Computed values

formula  space group  case  observed  functional  remark  result
La2HfRuO6  P21/c  -  -  r²SCAN  -  E_form -3.11 eV/atom
NaSr2(SO4)(SeO4)(OH)  P3121  -  -  r²SCAN  -  E_form -1.96 eV/atom
TiNa2O3  Cmc21  -  TiNa2O3 (phase not stated): density 3.19 g/cm³  r²SCAN  -  density 2.72 g/cm^3; energy relative to the most stable decomposition products 34 meV atom⁻¹; cohesive energy 5.19 eV/atom
PdNiTi6  P4mm  neutral vacancy on the Ni sublattice, under nickel-rich conditions  -  r²SCAN  -  formation energy 1.56 eV
BaO  F-43m  -  -  r²SCAN  -  volume per atom 26.0 Å³ per atom
foordite Nb2SnO6  -  -  -  r²SCAN  -  incompressibility 112 GPa
Lu15W8MoO48  P1  -  -  r²SCAN  -  maximum local moment m_max 1.52 μ_B; Js 0.00 T; energy gain of the FM state over the most stable alternative spin configuration -3 meV per magnetic atom
LuYAl2O6  Ibca  -  -  HSE  -  theoretical VBM–CBM gap 6.19 eV
InCu5Si2Se8 (001)  P1  -  -  r²SCAN  -  surface formation energy 0.31 J/m^2
niccolite (NiAs)  -  -  volume 14.07 Å³/atom (diffraction)  GGA-PBEsol  -  volume per atom 13.9 Å³ per atom
V2TaHfNaGe2O (201)  P4/nmm  -  -  r²SCAN  perhaps lowered by a distortion  surface formation energy 1.85 J/m^2
TaNa3O4  I-43m  -  -  HSE  -  theoretical VBM–CBM gap 6.36 eV